SevenNet-0 (machine-learned potential) predicts that TiRhCu (space group Cmcm) (remark: doubtful: it relaxed to a cell whose proportions differ from the given one's by over 8%) has a bulk modulus B of 168 GPa. PET-OMat-S (machine-learned potential) predicts that ScAlTe2 (space group P-6m2) (m/n superlattice, m = 2, n = 2) has a bulk modulus B of 39 GPa. MACE-MPA-0 (machine-learned potential) predicts that TaNbCo8Cu2 (space group P-4m2) (1 + 1 superlattice) has a bulk modulus B of 216 GPa. GGA-PBEsol predicts that BiTeSe (space group C2/m) has a bulk modulus B of 29 GPa. PET-OMAD-S (machine-learned potential) predicts that Li2GeSe3 (space group Cc) has a bulk modulus B of 28 GPa. MACE-MPA-0 (machine-learned potential) gives Na2TiCrSe4 (space group P2/m) a bulk modulus B of 44 GPa. DFT-LDA gives NiAs-type AlP (space group P63/mmc) a bulk modulus B of 113 GPa. In experiments on AlP (F-43m), the bulk modulus is 95 GPa. HISS gives hcp Al (space group P63/mmc) a bulk modulus B of 84 GPa. In experiments on Al (Fm-3m), the bulk modulus is 72.2 GPa (300 K). PET-OMat-S (machine-learned potential) gives Pt2Al (space group I4/mmm) a bulk modulus B of 199 GPa. MACE-MPA-0 (machine-learned potential) predicts that CuPdSn (space group I4/mmm) has a bulk modulus B of 104 GPa. MACE-MPA-0 (machine-learned potential) gives CrRh3Zn2 (space group P4/mmm) a bulk modulus B of 168 GPa. PET-OMat-S (machine-learned potential) gives VCrB2 (space group C2/m) (m/n superlattice, m = 2, n = 2) a bulk modulus B of 266 GPa. EAM (force field) predicts that Au2Ti (space group Cmcm) has a bulk modulus B of 135 GPa. PET-OMat-S+D3(BJ) (machine-learned potential) predicts that wurtzite HgTe (space group P63mc) has a bulk modulus B of 41 GPa. In the lab, HgTe (F-43m) shows a bulk modulus of 47.59 GPa. GGA-PBEsol gives antifluorite Mg2C a bulk modulus B of 96 GPa. Experimentally, it has a bulk modulus of 87 GPa (cubic). SevenNet-0 (machine-learned potential) predicts that CsKNbVN4 (space group F-43m) (m/n superlattice, m = 1, n = 1) has a bulk modulus B of 109 GPa. r²SCAN predicts that FeCoRuGe (space group P3m1) (m/n superlattice, m = 3, n = 3) has a bulk modulus B of 225 GPa. SevenNet-0 (machine-learned potential) predicts that Ti4Zn2ON (space group Amm2) (1 + 1 superlattice) has a bulk modulus B of 150 GPa. MACE-MPA-0 (machine-learned potential) predicts that Mo2B3 (space group Cmcm) has a bulk modulus B of 332 GPa. MACE-MPA-0 (machine-learned potential) predicts that Y2Si3Ge3 (space group C2/m) (m/n superlattice, m = 2, n = 2) has a bulk modulus B of 67 GPa. MACE-MPA-0 (machine-learned potential) gives BaSrCaMg (space group Pm) (m/n superlattice, m = 2, n = 2) a bulk modulus B of 15 GPa. PET-MAD-S 1.6 (machine-learned potential) predicts that NbMo2Al (space group P4/mmm) has a bulk modulus B of 174 GPa. PET-OMAD-S (machine-learned potential) gives Ti2TaNbC3 (space group P21/m) (m/n superlattice, m = 2, n = 2) a bulk modulus B of 218 GPa. AFQMC gives cubic CaGeO3 perovskite (space group Pm-3m) a bulk modulus B of 205 GPa. Experiment gives CaGeO3 (orthorhombic perovskite, Pnma) a bulk modulus of 194 GPa (single crystal, high-pressure single-crystal X-ray diffraction).